Crystal & Symmetry & System & experiment & Theory & Result \\
\hline
LiSrP & P6_3/mmc, hexagonal & gap: G0W0, wavelength: 589, thickness: 500 & - & G₀W₀@r2SCAN & calculated Eg (G0W0, target gap for shifting the spectrum) 2.54 eV \\
CoNiPt2 & P4/mmm, tetragonal & - & - & r2SCAN & maximum local magnetic moment 2.22 μB; saturation magnetization 0.83 T; magnitude of the spin polarisation P at the Fermi energy 59 %; E(lowest non-FM order) − E(FM) 44 meV per magnetic atom \\
RbNaTa2O6 & P4/mmm, tetragonal & - & - & r2SCAN & mean atomic volume 13 Å^3/atom \\
Na4NH2(NH2) & Cm, monoclinic & - & - & an optimally tuned hybrid (PBE-based) & calculated energy difference ΔEg between the smallest direct and fundamental band gaps using the optimally tuned (OT) hybrid 0.00 eV; short-range HFX fraction αSR (tuned) 31.5 %; quadratic spread of the Wannier function used to tune the functional 1.49 Å² \\
LiMn4AsTe3 & P2221 & transition: Néel & - & r2SCAN+rVV10 fit to orders, mean field & Néel temperature in the mean-field approximation from a fit to the energies of magnetic configurations 1251 K \\
Na4BaI5 & P4/nmm, tetragonal & - & - & r2SCAN & D_calc 3.91 g/cc; ΔE vs. competing phases 25 meV/atom; E_coh 2.75 eV atom⁻¹ \\
Ga4Hf3O12 & R3, rhombohedral & - & - & r2SCAN & mean atomic volume 11 Å^3/atom \\
La2Ni5C3 & P4/mbm, tetragonal & spin-unpolarized & La2Ni5C3 (P4/mbm): volume = 13.98 Å³/atom (diffraction) & r2SCAN & mean atomic volume 14 Å^3/atom \\